First-principles data

HSE06 predicts that strontium bromide (Pnma) has a computed VBM–CBM gap of 5.69 eV.

As measured, MoO3 (Pnma) has a band gap of 2.8 eV (powder, diffuse reflectance). DD-r²SCANH with spin-orbit coupling predicts that molybdenum trioxide (I4mm) has a computed VBM–CBM gap of 1.36 eV.

HSE06 predicts that Ba₃SrNb₂O₉ (P6₃/m) has a computed VBM–CBM gap of 5.16 eV.

DD-r²SCANH with spin-orbit coupling gives RbCuO (I4/mmm) a computed VBM–CBM gap of 3.90 eV.